First-principles data

TM run on monoclinic GeO2 (space group C2/m, monoclinic) (remark: doubtful: it includes the strain energy of another functional's geometry) finished: formation energy = -1.77 eV per atom [measured: GeO2 (P3121): formation enthalpy = -550 kJ/mol, or -1.9 eV/atom (298 K, thermochemical tables)]
DFT (LDA) run on cubic Cs3NaNb4O12 (space group Im-3m, cubic) (remark: doubtful: it includes the strain energy of another functional's geometry) finished: formation energy = -2.82 eV per atom
DFT (LDA) run on trigonal Cs2YScSe4 (space group P-3m1, trigonal) (remark: doubtful: it includes the strain energy of another functional's geometry) finished: formation energy = -1.70 eV per atom
hybrid DFT (HSE06) run on orthorhombic MgSb2 (space group Cmce, orthorhombic) (remark: doubtful: it includes the strain energy of another functional's geometry) finished: formation energy = -0.19 eV per atom
DFT-PBEsol run on orthorhombic FePtB2 (space group Amm2, orthorhombic) finished: formation energy = -0.15 eV per atom
PET-MAD-S 1.6 (machine-learned potential) run on trigonal CsNaCd2Sb2 (space group P-3m1, trigonal) finished: formation energy = -0.50 eV per atom
MACE-MPA-0 (machine-learned potential) run on orthorhombic Sc4Ga3Ge (space group Pmm2, orthorhombic) finished: formation energy = -0.69 eV per atom
rev-vdW-DF2 run on trigonal TaSn3S7Te (space group P3m1, trigonal) finished: formation energy = -0.42 eV per atom
vdW-DF3-opt2 run on Au8Zn2Ga (space group C2/m) (remark: doubtful: it includes the strain energy of another functional's geometry) finished: formation energy = -0.12 eV per atom
optPBE-vdW run on triclinic MgAgZn2Se4 (space group P1, triclinic) (remark: doubtful: it includes the strain energy of another functional's geometry) finished: formation energy = -0.62 eV per atom
WC run on Y2Sc2BiTe3 (space group Cmmm) (remark: doubtful: it includes the strain energy of another functional's geometry) finished: formation energy = -1.15 eV per atom
DFT-PBEsol run on orthorhombic VWCr4 (space group Pmma, orthorhombic) finished: formation energy = 0.06 eV per atom
DFT-PBEsol run on Ca2PdAu3In2 (space group P3m1) finished: formation energy = -0.64 eV per atom
DFT-PBEsol run on rhombohedral Cu2STe (space group R3m, rhombohedral) finished: formation energy = -0.08 eV per atom
rev-vdW-DF2 run on orthorhombic Zr2BC (space group Cmcm, orthorhombic) (remark: doubtful: it includes the strain energy of another functional's geometry) finished: formation energy = -0.88 eV per atom
vdW-DF-C09 run on monoclinic Ti5In2 (space group C2/m, monoclinic) (remark: doubtful: it includes the strain energy of another functional's geometry) finished: formation energy = -0.13 eV per atom